DFT results

According to HSE06, Mg2Cr3GaS8 (No. 166) (remark: not the ground state) has a computed width of the largest electronic gap close to EF of 1.934 eV, a computed occupied-unoccupied gap of 1.934 eV and a largest atomic spin magnetic moment of 3.059 μ_B.
According to LAK, InAlPAs (No. 160) has a computed width of the largest electronic gap close to EF of 1.638 eV and a computed occupied-unoccupied gap of 1.638 eV.
According to mBEEF, a S-on-Te substitution in B3 BeTe (1 in 27) has a computed width of the largest electronic gap close to EF of 2.584 eV and a computed occupied-unoccupied gap of 2.584 eV. In experiments on undoped BeTe (zincblende, F-43m), the band gap is 2.7 eV.
At the PBEsol level, a Pb-on-Ta substitution (3-fold site) in Ba5Ta4O15 (No. 164) (1 in 4) shows a computed width of the largest electronic gap close to EF of 2.005 eV and a computed occupied-unoccupied gap of 0.000 eV. In the lab, undoped Ba5Ta4O15 (P-3m1) shows a band gap of 3.98 eV (powder, UV-vis diffuse reflectance).
According to HSE06, MgCdZn4O6 (No. 6) has a computed width of the largest electronic gap close to EF of 2.252 eV and a computed occupied-unoccupied gap of 2.252 eV.
At the HSE06 level, a neutral F vacancy in RbCl2F (P4/mmm) (32-atom cell) shows a computed width of the largest electronic gap close to EF of 2.399 eV, a computed occupied-unoccupied gap of 2.399 eV, a total spin moment per cell of 1 μ_B and a largest atomic spin magnetic moment of 0.504 μ_B.
At the HSE06 level, Er2Sn2O7 (Fd-3m) shows a computed width of the largest electronic gap close to EF of 4.449 eV, a computed occupied-unoccupied gap of 4.449 eV and a largest atomic spin magnetic moment of 2.954 μ_B.
According to PBEsol, a neutral O monovacancy (site 3 of 3) in Sr2TiPbO6 (No. 14) (40-atom cell) has a computed width of the largest electronic gap close to EF of 1.304 eV and a computed occupied-unoccupied gap of 1.304 eV.
According to SCAN+rVV10, InAl4P5 (I-4) has a computed width of the largest electronic gap close to EF of 1.970 eV and a computed occupied-unoccupied gap of 1.970 eV.
According to DD-RSH-CAM, a Pd-on-Te substitution in TeO3 (No. 167) (1 in 8) (remark: doubtful) has a computed width of the largest electronic gap close to EF of 1.167 eV. Experiment gives undoped TeO3 (VF3-type rhombohedral (phase I, beta-TeO3), R-3c) a band gap of 3.25 eV (powder).
According to DSH+SOC, Cd5Zn3Se8 (No. 156) has a computed width of the largest electronic gap close to EF of 1.962 eV and a computed occupied-unoccupied gap of 1.962 eV.
At the r2SCAN+D4 level, a neutral In-on-Ga antisite (next to 1 Ga and 3 Se) in In3Ga5Te4Se4 (No. 6) (32-atom cell) shows a computed width of the largest electronic gap close to EF of 0.916 eV and a computed occupied-unoccupied gap of 0.916 eV.
According to HISS, a Se-on-Sb substitution in BaMg2Sb2 (No. 15) (1 in 16) has a computed width of the largest electronic gap close to EF of 1.707 eV, a computed occupied-unoccupied gap of 0.000 eV and a largest atomic spin magnetic moment of 0.060 μ_B.
According to PBEsol, a Cu-on-Ge substitution (5-fold site) in CaGe2O5 (No. 55) (1 in 8) (remark: doubtful) has a computed width of the largest electronic gap close to EF of 1.485 eV.
According to HSE06, an As-on-Te substitution in PbCdSeTe (No. 160) (1 in 7) has a computed width of the largest electronic gap close to EF of 1.801 eV and a computed occupied-unoccupied gap of 0.000 eV.
At the r2SCAN+rVV10 level, a neutral I-on-Te antisite in Cs2TeCl4I2 (No. 139) (36-atom cell) (remark: doubtful) shows a computed width of the largest electronic gap close to EF of 0.577 eV.
According to HSE06, a Mn-on-In substitution in In2Si2O7 (No. 12) (1 in 6) has a computed width of the largest electronic gap close to EF of 3.246 eV, a computed occupied-unoccupied gap of 3.246 eV, a total spin moment per cell of 4 μ_B and a largest atomic spin magnetic moment of 3.546 μ_B.
According to HSE06, a neutral S-on-Pt antisite (6-fold site) in Pt2AgS3 (No. 164) (36-atom cell) has a computed width of the largest electronic gap close to EF of 0.374 eV and a computed occupied-unoccupied gap of 0.374 eV.
According to PBEsol, a Ti-on-Si substitution in K2NiF4-type Ca2SiO4 (1 in 5) has a computed width of the largest electronic gap close to EF of 3.309 eV and a computed occupied-unoccupied gap of 3.309 eV.
According to LDA, WMoAs2Br2 (No. 156) has a computed width of the largest electronic gap close to EF of 0.469 eV and a computed occupied-unoccupied gap of 0.469 eV.
According to HSE06, V substituting for Sr in Sr2SnO4 (Cmce) (8.33% V) has a computed width of the largest electronic gap close to EF of 2.206 eV, a computed occupied-unoccupied gap of 2.138 eV and a total spin moment per cell of 3 μ_B. Measurements on undoped Sr2SnO4 (Cmce) find an optical gap of 4.6 eV (roughly, at an unstated temperature, by optical absorption).
According to HISS, CuZrBr6 (No. 5) (remark: doubtful) has a computed width of the largest electronic gap close to EF of 2.378 eV.
At the PBEsol level, a neutral Se vacancy in MgIn2Se4 (Fd-3m) (28-atom cell) shows a computed width of the largest electronic gap close to EF of 0.760 eV and a computed occupied-unoccupied gap of 0.760 eV.
According to PBEsol, a N-on-O substitution in Cs2MoOCl5 (No. 107) (1 in 4) (remark: doubtful) has a computed width of the largest electronic gap close to EF of 0.738 eV.
According to PBEsol, a Ni-on-Co substitution in Li2CoCrO4 (No. 10) (1 in 8) (remark: doubtful: the moment doesn't fit the electron count, so bands are partly filled on this k-mesh) has a computed width of the largest electronic gap close to EF of 0.550 eV and a computed occupied-unoccupied gap of 0.000 eV.
At the HISS level, a Te-on-Ca substitution in CaWO4 (No. 88) (1 in 8) shows a computed width of the largest electronic gap close to EF of 3.246 eV and a computed occupied-unoccupied gap of 2.390 eV.
According to RS-DDH, a neutral Ga-on-In antisite in InGaTe3 (P1) (30-atom cell) has a computed width of the largest electronic gap close to EF of 1.013 eV and a computed occupied-unoccupied gap of 1.013 eV.
At the PBEsol level, a S-on-F substitution in InCdGaF6 (No. 149) (1 in 18) shows a computed width of the largest electronic gap close to EF of 1.454 eV and a computed occupied-unoccupied gap of 0.000 eV.
At the SCAN+rVV10 level, SnS2 (No. 122) shows a computed width of the largest electronic gap close to EF of 2.254 eV and a computed occupied-unoccupied gap of 2.254 eV. When SnS2 (P-3m1) is measured, the band gap is 2.2 eV (298 K, direct).
At the GW (G₀W₀@HSE06) level, Mg2Cd2S3Se (No. 156) shows a computed width of the largest electronic gap close to EF of 2.808 eV and a computed occupied-unoccupied gap of 2.808 eV.
At the HSE06 level, a Te-on-S substitution (site 1 of 2) in Cd5S3Se2 (No. 8) (1 in 9) shows a computed width of the largest electronic gap close to EF of 1.659 eV and a computed occupied-unoccupied gap of 1.659 eV.
According to r2SCAN+rVV10, SrCaCr2O8 (No. 119) has a computed width of the largest electronic gap close to EF of 2.654 eV and a computed occupied-unoccupied gap of 2.654 eV.